Simulation summary

| crystal | space group | system | functional | remark | result | measured |
|---|---|---|---|---|---|---|
| orthorhombic GaAlPBi | #25 | - | DFT (LDA) | doubtful: it includes the strain energy of another functional's geometry | E_form -0.09 eV per atom | - |
| A15 Mo3Si | - | - | DFT-r2SCAN | - | mean atomic volume 14.6 Å³/atom | volume = 14.61 Å³/atom (diffraction) |
| Sc2Ti2O7 | C2/m | +0.75% biaxial strain in the (010) plane | rigid-ion Morse (force field) | - | E_strained − E_unstrained 0.873 meV atom⁻¹; average in-plane stress (tensile positive) 1.404 GPa | - |
| monoclinic Ti7IrSi8 | #6 | - | DFT-PBE | - | DOS near EF (about ±0.4 eV) 0.489 states/eV per atom | - |
| monoclinic Fe2CoNi | #10 | - | DFT-PBEsol | - | Fermi-surface average of vF 2.602 10⁵ m/s; maximum local spin moment 2.376 Bohr magnetons | - |
| rhombohedral WS2 | - | -2% equibiaxial strain in (10-10) | GW (G0W0 from PBE) | - | computed direct band gap 2.464 eV | unstrained WS2 (3R, R3m): smallest direct gap = 2.06 eV (77 K, A exciton transition energy, exciton binding not added) |
| tetragonal Sr2TiNbO6 | #123 | - | SevenNet-l3i5 (machine-learned potential) | - | K0 163 GPa | - |
| cubic HgSO4 | #216 | 2 GPa | TPSS | - | electron effective mass m* 0.45 m₀ | - |